Simulation summary

ZnSe in R3m was studied in DFT-r2SCAN, where its calculated band-gap energy equals 1.91 eV. In the lab, ZnSe (F-43m) shows a band gap of 2.69 eV (bulk, UV-Vis absorption).

Al2NP in Pmc21 was studied in B3LYP, where its calculated band-gap energy equals 2.01 eV.

Within GW (G0W0 from r2SCAN), KAuC2 in P4/mmm is found to have a calculated band-gap energy of 3.37 eV.

AgZn2InS4 in I-42m was studied in HISS, where its calculated band-gap energy equals 2.76 eV. Experiment gives Ag0.5In0.5ZnS2 (alloy) an optical gap of 1.95 eV (solid solution of ZnS and AgInS2).

Hf2TaV3N6 in R32 (using the Hf2TaNb3N6 cell parameters) was studied in DFT-r2SCAN, where its calculated band-gap energy equals 0.00 eV.

Within DFT-HSE06, HfTiCu in I4mm (+3% uniaxial strain parallel to [100]) is found to have a calculated band-gap energy of 0.00 eV.

chalcopyrite ZnSiN2 ((110)-plane biaxial strain: +2%) was studied in DFT-HSE06, where its calculated band-gap energy equals 4.48 eV.

Within HSE06@PBE, KNa2Sb in Fm-3m ((001)-plane biaxial strain: -1.6%) is found to have a calculated band-gap energy of 1.51 eV. Measurements on unstrained KNa2Sb (Fm-3m) find a band gap of 1.0 eV.

Within DFT-HSE06, Rh2InSn3 in Fmm2 is found to have a calculated band-gap energy of 0.00 eV.

BiInS3 in P21/m (+1.6% biaxial strain in the (010) plane, other dimensions held) was studied in DFT-HSE06, where its calculated band-gap energy equals 2.06 eV. In experiments on BiInS3 (Pnma), the band gap is 1.3 eV (film, 500 nm, optical absorption).

AuAl in Pm-3m (using the PdAl cell parameters) was studied in DFT-r2SCAN, where its calculated band-gap energy equals 0.00 eV. Experimentally, unstrained AuAl (phase not stated) has a band gap of 0 eV (metallic, no gap).

Na6H4IBr in C2/m was studied in DFT-HSE06, where its calculated band-gap energy equals 3.67 eV.

Within DD-r2SCANH, Mg3Zn2S3Se2 in R3m (on the lattice of Cd3Zn2S3Se2) is found to have a calculated band-gap energy of 3.60 eV.

Within WC, CsRbBr2 in R-3m (at 3 GPa) is found to have a calculated band-gap energy of 4.58 eV.

Sc2RuAl in Fm-3m (using the Sc2RuCo cell parameters) was studied in HSE03+SOC, where its calculated band-gap energy equals 0.00 eV.

Within optB88-vdW, K5NCl2 in R-3m is found to have a calculated band-gap energy of 0.00 eV.

GaAl3N4 in Pmn21 was studied in DSH, where its calculated band-gap energy equals 5.74 eV. Experiment gives GaAl3N4 (alloy, P63mc) a band gap of 5.2 eV (film, doped, 295 K, photoluminescence).

HfRuCoSi in F-43m was studied in DFT-HSE06, where its calculated band-gap energy equals 0.00 eV.

Within HISS, In3AlP3As in Cm (using the In3AlP3Sb cell parameters) is found to have a calculated band-gap energy of 1.68 eV.

Mg2Zn2S3Te in P3m1 was studied in r2SCANh, where its calculated band-gap energy equals 1.22 eV.

Pb4Se2STe in Cm (+2% uniaxial strain along [001], other dimensions held) was studied in DFT-r2SCAN, where its calculated band-gap energy equals 0.94 eV.

Within DFT-HSE06, CsRbAl2S4 in C2 (under uniaxial strain of -3% in the [010] direction, other dimensions fixed) is found to have a calculated band-gap energy of 4.54 eV.

Within DFT-HSE06, CsRbCaThSe4 in P2/m is found to have a calculated band-gap energy of 2.77 eV.

BaCo2SbAs in I4mm was studied in DFT-HSE06, where its calculated band-gap energy equals 0.00 eV.

Within BEEF-vdW, Ti3Rh5 in P4/mmm is found to have a calculated band-gap energy of 0.00 eV.

FrCs3I4 in Cmmm was studied in DFT-r2SCAN, where its calculated band-gap energy equals 4.37 eV.

Within DFT (LDA), WC-type TaC is found to have a calculated band-gap energy of 0.00 eV.

Within GW (G0W0 from HSE06), Y2WN4 in Fddd is found to have a calculated band-gap energy of 2.33 eV.

GaB2P3 in P3m1 was studied in rMS-RPBEl, where its calculated band-gap energy equals 0.33 eV.

Within DFT-HSE06, Ga2AlP2As in I-4m2 (1 GPa) is found to have a calculated band-gap energy of 2.12 eV.

Within DFT-HSE06, cotunnite HfO2 is found to have a calculated band-gap energy of 4.91 eV. When HfO2 (monoclinic, P21/c) is measured, the band gap is 5.7 eV.

HgHfBr6 in R-3 (on the lattice of HgHfCl6) was studied in DFT-HSE06, where its calculated band-gap energy equals 2.59 eV.